Within r2SCAN, orthorhombic Fe2CuNi5 in Pmmm is found to have a N(E) within ~0.2 eV of E_F of 0.536 states/eV per atom, a spin polarisation of the electronic states near the Fermi level of -49.97 % and a largest local magnetic moment (spin contribution) of 3.224 Bohr magnetons.
Within HSE06, a 2D sheet of GeSnSSe3 (fixed TiSnSSe3 cell) (remark: doubtful) is found to have an E_vac − E_CBM of 5.56 eV.
monoclinic CdZn3O4 in Pm ((001) in-plane biaxial strain of +3%, no out-of-plane cell relaxation) was studied in PET-MAD-S 1.6 (machine-learned potential), where its E_strained − E_unstrained equals 19.56 meV per atom and its avg. in-plane stress (+ = tension) equals 7.712 GPa.
A sheet of BiTeI was studied in HSE06@PBE (remark: doubtful), where its valence band maximum below the vacuum level equals 6.00 eV.
Within r²SCAN+SOC, LiOsCa2O6 in Fm-3m (at 3 GPa) is found to have a N(E) within ~0.2 eV of E_F of 0.425 states/eV per atom.
Within HSE06@PBE, δ-GaSe is found to have a calculated direct band gap of 1.554 eV. As measured, GaSe (P63mc) has a band gap of 3.5 eV (film, 1 layer, 77 K, scanning tunnelling spectroscopy).
Within PBEsol, cubic LiLu2Pt in Fm-3m (under uniaxial strain of -0.8% in the [001] direction) is found to have a calculated density of 11.73 g/cm^3, an average nearest-neighbour interatomic distance of 2.939 Å, a distance from platinum to the closest atom in its first coordination shell of 2.939 Å, a longest Pt bond length in the first coordination shell of 2.939 Å and an average lateral strain of 0.243 %.
Within HSEsol, VI2 in P-3m1 is found to have a largest local magnetic moment (spin contribution) of 2.686 Bohr magnetons.
Within revPBE, tetragonal HfRuMoN3 in I4mm is found to have a N(E) within ~0.2 eV of E_F of 0.726 states/eV per atom.
monoclinic Mn2P2O7 in C2/m (initial structure: C2/m) was studied in LDA, where its largest local magnetic moment (spin contribution) equals 4.055 Bohr magnetons.
Within MACE-MPA-0 (machine-learned potential), CoRu in R-3m is found to have an average volume per atom of 12.6 Å³/atom.
Within PBEsol, SnPbSe2 in R-3m is found to have a wavenumber of the lowest-lying optical phonon at the Brillouin zone centre (negative if imaginary) of 44.10 cm⁻¹.
tetragonal Ga2AlP3 in I-4m2 (under 8 GPa pressure) was studied in PBE, where its unit cell dimension a equals 3.787 Å, its unit-cell parameter c equals 16.04 Å, its calculated density equals 3.745 g/cm^3, its average nearest-neighbour interatomic distance equals 2.316 Å, its distance from gallium to the closest atom in its first coordination shell equals 2.317 Å and its longest Ga bond length in the first coordination shell equals 2.320 Å.
Within PET-OMat-S (machine-learned potential), monoclinic In5PAs4 in Cm (ε_biax = -4.5% in the (001) plane) is found to have an E_strained − E_unstrained of 33.17 meV per atom and an avg. in-plane stress (+ = tension) of -4.144 GPa.
InSbSeTe2 in R3m was studied in PBE+D3(BJ), where its elastic tensor component C44 equals 13.12 GPa.
monoclinic Ga3AlO6 in Cm (ε_biax = -0.5% in the (001) plane) was studied in SevenNet-l3i5 (machine-learned potential), where its average volume per atom equals 10.5 Å³/atom.
hexagonal GaTe in P63mc was studied in PBE+D3(BJ), where its formation energy per atom equals -0.31 eV/atom. When GaTe (C2/m) is measured, the formation enthalpy is -78.8 kJ/mol (298 K, calorimetry).
hexagonal WMo3Te8 in P-6m2 (under uniaxial strain of -1% in the [11-20] direction) was studied in HSE06@PBE, where its calculated E_g equals 1.10 eV.
Within PBE, tetragonal Mg2LiNi3In2 in P-4m2 is found to have a formation energy per atom of -0.22 eV/atom.
monoclinic In7P4As3 in Cm (ε_biax = -1.2% in the (001) plane) was studied in PBEsol+D3(BJ), where its average volume per atom equals 25.8 Å³/atom.
tetragonal Sr2SnNbO6 in P4/mmm was studied in TPSS, where its N(E) within ~0.2 eV of E_F equals 0.329 states/eV per atom.
Within PBE, YIn2GaO6 in P-6m2 is found to have a modulus of rigidity (Hill average) of 45.00 GPa, a polycrystalline Young's modulus (Hill) of 122.1 GPa, an elastic tensor component C11 of 208.4 GPa, an elastic tensor component C12 of 148.4 GPa and an elastic tensor component C13 of 90.62 GPa.
Within PBEsol0, monoclinic SnCSi2O8 in C2 ((001) in-plane biaxial strain of -2.25%, no out-of-plane cell relaxation) is found to have a calculated direct band gap of 5.435 eV.
trigonal MgZn2S2Se in P3m1 (ε_biax = +3% in the (0001) plane) was studied in revPBE, where its average volume per atom equals 23.8 Å³/atom.